Calculated properties

- CdSb (cadmium antimonide) (space group Pbca): MS2 cell parameter a 6.438 angstrom, length of lattice vector b 8.253 angstrom, c 8.581 angstrom; vs measured: a = 6.47 Å (300 K, on the paper's own axes)
- NaGe3P3 (space group Pmc21): PBE formation enthalpy -0.19 eV/atom
- B2 MgAg (space group Pm-3m): vdW-DF3-opt2 isotropic modulus of rigidity 29.4 GPa, orientation-averaged Young's modulus 77.2 GPa, effective isotropic Poisson ratio 0.314, C11 86.7 GPa, C12 60.6 GPa, C13 60.6 GPa; vs measured: C11 = 83.8 GPa (single crystal, 300 K, ultrasonic pulse-echo), C12 = 57.65 GPa (beta', single crystal, 200 K)
- Re2Al (space group I4/mmm): MS2 mean atomic volume 14.0 Å3/atom
- α-boron suboxide: HSEsol calculated E_g^dir 2.83 eV
- thenardite (Na2SO4) (space group Fddd): RPBE cell parameter a 6.059 angstrom, length of lattice vector b 10.226 angstrom, c 12.743 angstrom; vs measured: a = 5.86 Å (oF56, on the paper's own axes)
- CuSO4·5H2O (space group P-1): rVV10 magnetic moment per atom 0.05 μB per atom
- Sr2(VO)3(SeO3)5 (space group Pnma), DFT+U geometry obtained with the r2SCAN functional: B3LYP calculated E_g 4.12 eV
- 2H-SnS2 (space group P-3m1), on the r2SCAN+rVV10 structure: r²SCAN+rVV10 with independent particles and r²SCAN+rVV10's gap ε_inf 7.57; vs measured: electronic permittivity = 5.7 (along c)
- Heusler Mn2VGa (space group Fm-3m): vdW-DF3-opt2 formation enthalpy -0.24 eV/atom
- TmNi2B2C (thulium nickel borocarbide) (space group I4/mmm): revPBE+D3 mean atomic volume 10.3 Å3/atom
- chalcopyrite cadmium tin arsenide (space group I-42d): BEEF-vdW C33 61.2 GPa, C44 29.5 GPa, C66 28.5 GPa
- C14 ScMn2 (space group P63/mmc): MS2 formation enthalpy -0.09 eV/atom
- LiBa4Ga5Se12 (space group P-421c): r²SCANh calculated E_g 3.00 eV
- Rb2CuCl4 (space group Cmce): PBEsol (remark: in its own antiferromagnetic order) magnetic moment per atom 0.00 μB per atom
- delafossite CuFeO2 (space group R-3m): r²SCAN+U calculated E_g^dir 1.04 eV
- α-gadolinium dicarbide: LDA formation enthalpy -0.18 eV/atom; vs measured: formation enthalpy = -25 kcal/mol (298 K)
- C14 ScOs2: LDA magnetic moment per atom 0.00 μB per atom
- Ag2PdO2 (space group Immm): LAK formation enthalpy -0.46 eV/atom
- dolomite calcium magnesium carbonate (space group R-3): r²SCAN0 formation enthalpy -2.36 eV/atom; vs measured: formation enthalpy = -557.29 kcal/mol (298 K)
- Dy3Ga5O12 (DGG) (space group Ia-3d): PBE+D3 static dielectric constant 13.6; vs measured: static permittivity = 12.36 (two-terminal capacitance at 1 MHz)
- alpha-quartz-type gallium orthoarsenate: PBE+D3 K_0 37 GPa
- spinel zinc thiochromite: PBE+U magnetic moment per atom 0.86 μB per atom; vs measured: saturation moment per atom = 0.8571 μB (single crystal, in a saturating field, 1.5 K, pulsed-field magnetisation)
- CdI2-type titanium dichloride (space group P-3m1): PET-OMATPES (a learned potential that was trained on r²SCAN), at its own relaxed structure and not DFT's formation enthalpy -1.74 eV/atom; vs measured: formation enthalpy = -123.2 kcal/mol (CdI2 type, 298 K)
- wurtzite zinc(II) oxide: PBE cell parameter a 3.282 angstrom, c 5.298 angstrom; vs measured: a = 3.25, c = 5.21 Å (wurtzite, 300 K)
- GaF3 (space group R-3c): HSE06 calculated E_g 7.45 eV; vs measured: band gap = 9.6 eV (rhombohedral)
- rhombohedral perovskite LAO: r²SCAN+D4 mean atomic volume 10.8 Å3/atom; vs measured: volume = 10.85 Å³/atom (diffraction)
- Ti2AlC MAX phase: HSE06+D3 (remark: without LO-TO splitting) ω_max(Γ) 698 cm⁻¹
- orthorhombic barium orthosilicate, geometry optimized with r2SCAN: an optimally tuned hybrid with spin-orbit coupling calculated E_g^dir 7.69 eV
- AlB2-type MnB2 (space group P6/mmm): revPBE m_spin(Mn) 2.33 Bohr magnetons; vs measured: ordered moment = 2.6 μB (powder, for Mn, neutron diffraction)
- orthorhombic perovskite strontium plumbate: revPBE+D3 mean atomic volume 15.1 Å3/atom; vs measured: volume = 14.54 Å³/atom (diffraction)
- rhombohedral bismuth(III) selenide (space group R-3m): SCAN, Reuss's bound, as under hydrostatic pressure K_0 21 GPa; vs measured: bulk modulus = 53 GPa (rhombohedral tetradymite, 300 K, high-pressure powder XRD)